Computed values

r2SCAN+U run on SnCu3Cs2F12 (R-3m) finished: maximum spin moment within an atomic sphere = 0.80 μB; vs observed: SnCu3Cs2F12 (monoclinic low-temperature phase, P21/c): ordered moment = 0.52 μB (for Cu, 10 K, neutron powder diffraction)
DFT-HSE06 run on PuMn2Na3S6 (C2/m) finished: calculated VBM–CBM gap = 0.00 eV